MS2 predicts that ordered Ge0.875Si0.125 [Cmm2] (+2% isotropic strain within the (001) plane) has a volume of 23.3 Å³/atom.

r²SCAN+rVV10 predicts that ZrSiTe [P4/nmm] (-3% uniaxial strain along [110]) (remark: doubtful: it relaxed to a cell whose proportions differ from the given one's by over 8%) has a volume of 22.3 Å³/atom. Experimentally, unstrained ZrSiTe (P4/nmm) has a volume of 21.58 Å³/atom (diffraction).

DFT (r2SCAN) predicts that ordered Cd0.25Mg0.5Zn0.25S0.75Se0.25 [Cm] (+2.4% isotropic strain within the (001) plane) has a volume of 23.6 Å³/atom.

EAM (force field) gives Mo6CoAg [Pm-3] (+1.6% isotropic strain within the (001) plane) a volume of 16.4 Å³/atom.

PET-OMat-S (machine-learned potential) gives GaAlNSb [Pmm2] a volume of 19.0 Å³/atom.

PET-OMat-S+D3(BJ) (machine-learned potential) predicts that Se (selenium) [P3_121] (+3% isotropic strain within the (0001) plane) has a volume of 26.4 Å³/atom. As measured, unstrained Se (P3121) has a volume of 27.26 Å³/atom (diffraction).

RPBE+D3 predicts that SnMgO2 [P4mm] (at 4 GPa) has a volume of 15.4 Å³/atom.

SevenNet-l3i5 (machine-learned potential) gives ZrNi4In [F-43m] a volume of 13.7 Å³/atom.

DFT (PBEsol) predicts that ZrCrN2 [P4/mmm] has a volume of 10.5 Å³/atom.

DFT (PBEsol) gives Mn2AuPdNi4 [Pmmm] a volume of 12.3 Å³/atom.

DFT (PBE) predicts that SnWO5 [Pm] (at 10 GPa) has a volume of 12.7 Å³/atom.

DFT (PBEsol) predicts that GeSc2Te4 [I-4m2] has a volume of 27.9 Å³/atom.